Calculated properties

r2SCAN0 gives the (11-20) surface of ScIn2GaN4 in R-3m (4.8 Å film) (remark: doubtful: the step to a band edge, which was taken from another method's bands, may not hold here) an ionization potential of 5.02 eV. r2SCAN+rVV10 predicts that a sheet of SnGeSe2 in Pmc21 (1 monolayer) (remark: doubtful) has an ionization potential of 4.89 eV. r2SCAN+rVV10 gives a sheet of 2H-WTe2 (thickness of 2 layers) an ionization potential of 4.82 eV. GGA-PBEsol predicts that the (010) surface of Li2PdO2 in Immm (5.7 Å film) has an ionization potential of 4.15 eV. HSE gives the (001) surface of HfZrO4 in P21 (10.5 Å film) an ionization potential of 4.74 eV. GGA-PBE gives the CdO(1 1 0) surface in F-43m (9.0 Å thick film) an ionization potential of 5.60 eV. LDA predicts that a sheet of rhombohedral CrBr3 (1 monolayer) has an ionization potential of 5.99 eV. HSE predicts that the (0 0 1) surface plane of TiO2(B) in C2/m (12.4 Å thick film) has an ionization potential of 7.92 eV. As measured, TiO2 (P42/mnm) has an ionisation energy of 7.57 eV (single crystal, (001) face, UPS work function plus XPS valence-band edge). HSE06@PBE predicts that a sheet of alpha-GeSe in Pnma (1 layer) has an ionization potential of 4.73 eV. Experimentally, GeSe (orthorhombic layered, Pnma) has an ionisation energy of 5.48 eV (XPS). PBEsol+D3 gives the Ga2Te3(0 1 0) surface in Cc (19.3 Å thick film) an ionization potential of 4.93 eV. GGA-PBE gives the θ-Al2O3(1 0 0) surface in C2/m (5.8 Å thick film) an ionization potential of 6.98 eV. r2SCAN+D3(BJ)-ATM gives a sheet of MoSSe in Pnma (thickness of 4 layers) an ionization potential of 5.34 eV. PBEsol+D3 gives the Al2NP(11-20) surface in P3m1 (8.7 Å thick film) an ionization potential of 5.00 eV. LDA predicts that a sheet of Hf2SSe2Te in Pm (1 monolayer) has an ionization potential of 5.20 eV. PBE0@PBE predicts that the β-Si3N4(0001) surface (4.4 Å thick film) has an ionization potential of 7.14 eV. PBEsol+D3(BJ) predicts that the (1 1 0) surface plane of orthorhombic tridymite (SiO2) in C2221 (4.4 Å thick film) has an ionization potential of 8.35 eV. When SiO2 (amorphous) is measured, the ionisation energy is 9.4 eV. rev-vdW-DF2 predicts that a sheet of WSSe in Cm (thickness of 2 layers) (remark: doubtful) has an ionization potential of 5.26 eV. GGA-PBEsol predicts that the GeSi3(0 0 1) surface in P2/m (hydrogen-terminated film, 13.4 Å thick) has an ionization potential of 4.37 eV. GGA-PBE gives a sheet of Bi4Sb2STe8 in C2/m (1 monolayer) an ionization potential of 5.07 eV. LAK predicts that the (100) surface of Ge2Sb2Te5 in P-1 (10.2 Å film) has an ionization potential of 4.39 eV. B3LYP predicts that the InGaAsSb(11-20) surface in P3m1 (4.3 Å thick film) has an ionization potential of 5.67 eV. LDA gives the CdZrCSe(11-20) surface in P3m1 (8.0 Å thick film) an ionization potential of 4.68 eV. HSE06@PBE gives the GeS2-II(1 1 0) surface (9.8 Å thick film) an ionization potential of 7.39 eV. GGA-PBEsol predicts that the (100) surface of HPbOBr in Pnma (10.9 Å film) has an ionization potential of 6.55 eV.